r2SCAN+rVV10 predicts that Ce2ZnBi4 (#115) has a mass density of 9.49 g cm⁻³, a signed distance to the hull of all other phases (positive above) of -16 meV per atom, an E_coh of 3.62 eV/atom and a D(E_F) of 0.41 per eV per atom.
HSE06 gives tetragonal AgInS2 an average volume per atom of 24.8 Å^3/atom. In experiments on AgInS2 (I-42d), the volume is 24.16 Å³/atom (diffraction).
r2SCAN+rVV10 predicts that Ti4ON4 (#87) has a bulk modulus B of 256 GPa.
r2SCAN+rVV10, against HSE06's band edges predicts that Mo on C's site in rhombohedral C60 polymer (C) (R-3m) has a depth of the donor charge transition level from the CBM of 0.58 eV, a distance of the deepest charge transition level from the closer band edge of 0.58 eV, a defect emission peak energy of 0.68 eV and a classical barrier for nonradiative carrier capture of 1.88 eV.
r2SCAN+rVV10 gives GaO(CH4N2)(CH4PO3N2)(CH5PO3N2)2(OH)2 (P1) a bulk modulus B of 26 GPa.
r2SCAN+rVV10 predicts that Mn2HfS6 (#164) has a bulk modulus B of 38 GPa.
r2SCAN predicts that the (110) surface of Tl24Hg7BeBr40 (I-4m2) has an E_surf of 0.12 J m-2.
HSE06 gives RbNa2NbO4 (#11) a calculated bandgap energy of 5.37 eV.
r2SCAN+rVV10 gives FeCo5 (Cmmm) an average volume per atom of 10.9 Å^3/atom.
r2SCAN+rVV10 predicts that a (111)-oriented surface of Zr5N2 (#15) has a vacuum work function of 3.42 eV.
PBEsol gives Sc2Hf3N4 (#164) an average volume per atom of 12.5 Å^3/atom.
r2SCAN predicts that a (101)-oriented surface of NaCaPt2Ge (#5) has a vacuum work function of 3.67 eV.
r2SCAN predicts that a (112)-oriented surface of scheelite LaNbO4 has an E_surf of 1.01 J m-2.
optB86b-vdW gives Al16Sb15AsO48 (R3) a formation energy from the elements of -2.31 eV/atom.
HSE06 gives spinel MnFe2O4 (#227) a formation energy from the elements of -1.85 eV/atom. In experiments on it, the formation enthalpy is -292.8 kcal/mol (spinel, 298 K, galvanic cell EMF).
r2SCAN gives a (10-11)-oriented surface of Ba8Pt7HfTe8O48 (#149) (remark: may be polar) an E_surf of 1.02 J m-2.